DFT results

At the GGA-PBEsol level, alpha-GeTe [R3m] (-0.8% biaxial strain in the (0001) plane) shows a volume of 26.0 Å³ per atom. In the lab, unstrained GeTe (Fm-3m) shows a volume of 27.16 Å³/atom (diffraction).